DFT results

With CHGNet 0.3.0 (machine-learned potential), we obtain for O4TaY (P2_1) (+0.5% equibiaxial strain in (010)) a mean atomic volume of 12.4 A^3/atom. Measurements on unstrained O4TaY (P2/c) find a volume of 12.25 Å³/atom (diffraction).